Calculated properties

At the HSE level, Au1 Mo2 [Fmmm] shows a density of states N(E) averaged over approximately EF ± 0.4 eV of 0.577 states/eV per atom and a highest zone-center phonon frequency of the computed cell of 238.5 1/cm.
According to r²SCAN+D3(BJ), Ga4Al3N5As2 [Cm] has a density of states N(E) averaged over approximately EF ± 0.4 eV of 0.062 states/eV per atom.
According to r²SCAN, Ga7 N4 P2 Sb1 [R3m] has a density of states N(E) averaged over approximately EF ± 0.4 eV of 0.110 states/eV per atom.
At the BEEF-vdW level, Re3 S5 Te1 [Cm] shows a density of states N(E) averaged over approximately EF ± 0.4 eV of 0.530 states/eV per atom.
According to r²SCAN+SOC, C1 Ge2 Mo2 Sr1 [P4/mmm] has a density of states N(E) averaged over approximately EF ± 0.4 eV of 0.447 states/eV per atom.
According to r²SCAN+rVV10, Mg3Pd6Ag2Au [C2/m] (+1.6% biaxial strain in the (001) plane) has a density of states N(E) averaged over approximately EF ± 0.4 eV of 0.342 states/eV per atom.
According to HSE, W2IrNi [Pmmm] has a density of states N(E) averaged over approximately EF ± 0.4 eV of 0.446 states/eV per atom and a highest zone-center phonon frequency of the computed cell of 247.7 1/cm.
According to HSE, Zr3Mo [Imma] has a density of states N(E) averaged over approximately EF ± 0.4 eV of 0.757 states/eV per atom.
According to HISS+SOC, Mo1 Rh5 W2 [Amm2] has a density of states N(E) averaged over approximately EF ± 0.4 eV of 0.459 states/eV per atom and an energy of mixing ΔE_mix (reference states: Mo3Rh5 and W3Rh5, both in space group Amm2) of -17.55 meV per atom.
At the AM05 level, PtGaGe [F-43m] shows a density of states N(E) averaged over approximately EF ± 0.4 eV of 0.314 states/eV per atom.
At the GGA-PBEsol level, Zr2MnTi3Nb3Au3 [Cmm2] shows a density of states N(E) averaged over approximately EF ± 0.4 eV of 1.010 states/eV per atom, a spin polarization near the Fermi level of 0.37 %, a highest zone-center phonon frequency of the computed cell of 251.9 1/cm, a maximum spin magnetic moment on a single atom of 2.233 μB and an energy of mixing ΔE_mix (reference states: MnTiNbAu and ZrTiNbAu, both in space group P4mm) of 34.01 meV per atom.
According to r²SCAN, Ni1 Pt1 [C2/m] has a density of states N(E) averaged over approximately EF ± 0.4 eV of 0.690 states/eV per atom, a spin polarization near the Fermi level of -49.75 % and a maximum spin magnetic moment on a single atom of 0.996 μB. As measured, Ni0.5Pt0.5 (alloy, Fm-3m) has an ordered moment of 0.28 μB (for Ni, magnetic diffuse neutron scattering).
According to GGA-PBEsol, Ga4Sb3As [Cm] has a density of states N(E) averaged over approximately EF ± 0.4 eV of 0.055 states/eV per atom, a highest zone-center phonon frequency of the computed cell of 234.5 1/cm and an energy of mixing ΔE_mix (reference states: GaAs and GaSb, both in space group P63mc) of 22.87 meV per atom.
According to LDA, Hg2 Se5 Sn4 Te1 [P3m1] has a density of states N(E) averaged over approximately EF ± 0.4 eV of 0.356 states/eV per atom.
According to r²SCAN, Cu6 Se6 Te1 [R-3m] has a density of states N(E) averaged over approximately EF ± 0.4 eV of 0.425 states/eV per atom.
At the GGA-PBEsol level, cubic spinel MgV2O4 (uniaxial strain ∥ [001]: +1.6%, transverse dimensions constant) (remark: not the ground state) shows a density of states N(E) averaged over approximately EF ± 0.4 eV of 0.648 states/eV per atom, a spin polarization near the Fermi level of 76.41 %, a maximum spin magnetic moment on a single atom of 1.536 μB, a strain energy of 1.853 meV per atom and a uniaxial stress (tension positive) of 3.386 GPa. When MgV2O4 (Fd-3m) is measured, the ordered moment is 0.47 μB (for V, the component along c, at a low temperature, by neutron diffraction, on a single crystal).
At the mTASK level, As1 In5 N1 P2 Sb1 [Cm] shows a density of states N(E) averaged over approximately EF ± 0.4 eV of 0.037 states/eV per atom.
According to r²SCAN+rVV10, La2 O2 Pb1 Sn1 [P4mm] (remark: doubtful) has a density of states N(E) averaged over approximately EF ± 0.4 eV of 0.284 states/eV per atom.
At the rev-vdW-DF2 level, TaNbW2Mo8 [P-1] shows a density of states N(E) averaged over approximately EF ± 0.4 eV of 0.528 states/eV per atom.
According to BEEF-vdW, Au4 Pt1 Rh4 [I4/mmm] (remark: doubtful) has a density of states N(E) averaged over approximately EF ± 0.4 eV of 1.295 states/eV per atom.
According to GGA-PBEsol, Ag1 In1 La6 Zn4 [I4/mmm] (ε_[001] = +1.2%, uniaxial) has a density of states N(E) averaged over approximately EF ± 0.4 eV of 0.961 states/eV per atom, a strain energy of 0.344 meV per atom and a uniaxial stress (tension positive) of 0.354 GPa.
According to r²SCAN+D3(BJ)-ATM, Au5 Ta1 [P2/m] has a density of states N(E) averaged over approximately EF ± 0.4 eV of 0.589 states/eV per atom.
At the GGA-PBEsol level, C2 Ga1 Mo2 Ti1 [P63/mmc] (using the TiMo2AlC2 cell parameters) shows a density of states N(E) averaged over approximately EF ± 0.4 eV of 0.433 states/eV per atom.
At the HISS+SOC level, Ba2 Cu3 O5 [Cmmm] shows a density of states N(E) averaged over approximately EF ± 0.4 eV of 0.207 states/eV per atom.
According to HSE, PdAl [R-3m] has a density of states N(E) averaged over approximately EF ± 0.4 eV of 0.266 states/eV per atom and a highest zone-center phonon frequency of the computed cell of 271.8 1/cm.
According to HSE, Ge5C [P21] has a density of states N(E) averaged over approximately EF ± 0.4 eV of 0.144 states/eV per atom.
According to optB88-vdW, C4 Ca3 Fe4 La1 [I4mm] (-1.5% biaxial (100) strain at constant perpendicular cell length) has a density of states N(E) averaged over approximately EF ± 0.4 eV of 0.790 states/eV per atom.
According to r²SCAN+rVV10, Hf2 N6 Ti3 Zr1 [C2/m] (pressurized to 6 GPa) has a density of states N(E) averaged over approximately EF ± 0.4 eV of 0.370 states/eV per atom.
According to BEEF-vdW, La3PSe2 [C2/m] has a density of states N(E) averaged over approximately EF ± 0.4 eV of 0.573 states/eV per atom.
According to r²SCAN, Nb2 Ta3 W1 [Cmmm] has a density of states N(E) averaged over approximately EF ± 0.4 eV of 1.141 states/eV per atom, a highest zone-center phonon frequency of the computed cell of 207.5 1/cm and an energy of mixing ΔE_mix (reference states: Nb5W and Ta5W, both in space group Cmmm) of -3.865 meV per atom.
According to LDA, As3 P1 [P-3m1] (remark: doubtful: it relaxed to a cell whose proportions differ from the given one's by over 8%) has a density of states N(E) averaged over approximately EF ± 0.4 eV of 0.184 states/eV per atom and a highest zone-center phonon frequency of the computed cell of 363.3 1/cm.
At the PBEsol+SOC level, Fe3Se4 [Fd-3m] (at 5 GPa) (remark: doubtful: the run may have ended in a false, metastable or unconverged electronic or spin state) shows a density of states N(E) averaged over approximately EF ± 0.4 eV of 1.334 states/eV per atom, a maximum spin magnetic moment on a single atom of 0.689 μB and a maximum on-site orbital magnetic moment (absolute value) of 0.033 μB. Experiment gives Fe3Se4 (C2/m) an ordered moment of 2.89 μB (for Fe, on one of the two iron sites, at 4.2 K, by neutron diffraction).